Compound; Symmetry; Case; measured; Method; Result
titanium (Ti); Pm3̄n, No. 223; -; Ti (P63/mmc): volume 17.64 Å³/atom (diffraction); DFT (PBEsol); mean atomic volume 17 A^3/atom
TiMo₅Ir₂; P4̄m2, No. 115; ε_[100] = +4.5%, uniaxial; -; r2SCAN meta-GGA; calculated bandgap 0.0 eV
Ba₂CaNbO₆; C2/m, No. 12; -; -; r2SCAN meta-GGA; enthalpy of formation -3.0 eV atom⁻¹
Ca₆SnSiO₂; P4/mmm, No. 123; -; -; HSE06 hybrid DFT; calculated bandgap 0.4 eV
TiAuAg; I4mm, No. 107; -; -; DFT-LDA; mean atomic volume 16 A^3/atom
W₄S₂Te₃Se₃; Pm, No. 6; -; -; HISS; calculated bandgap 1.2 eV
C₁₀H₆Br₂AuI₄N₂; P1̄, No. 2; -; -; HSE06+D3(BJ); mean atomic volume 18 A^3/atom
21H-carborundum; -; (0001) in-plane biaxial strain of +2%, no out-of-plane cell relaxation; unstrained SiC (6H): band gap 3.0 eV (indirect, approximate); r²SCAN+D3(BJ); calculated bandgap 1.9 eV
TiWMo2Co12; P-6m2; -; -; PET-OMat-S (machine-learned potential); enthalpy of formation -0.1 eV atom⁻¹
Lu₃CuO₆; P1̄, No. 2; ε_[010] = -3%, uniaxial; -; r2SCAN meta-GGA; "distance from copper to the furthest atom in its first coordination sphere 1.852 Å; avg. transverse strain εT 0.920 %"
LaZnHfAs₃; P2₁/m, No. 11; ε_[001] = +2.4%, uniaxial; -; PET-MAD-S 1.6 (machine-learned potential); mean atomic volume 23 A^3/atom
Cu₂CdSnTe₄; Aem2, No. 39; -; -; r2SCAN meta-GGA; bulk modulus K 46 GPa